Benchmark for CsAlBP2O8(OH) (P21/c)

### Volume
| source | value | notes |
|---|---|---|
| DFT-r2SCAN | 12.4 Å³/atom | calculated |
| lab | 12.25 Å³/atom | 295 K, diffraction |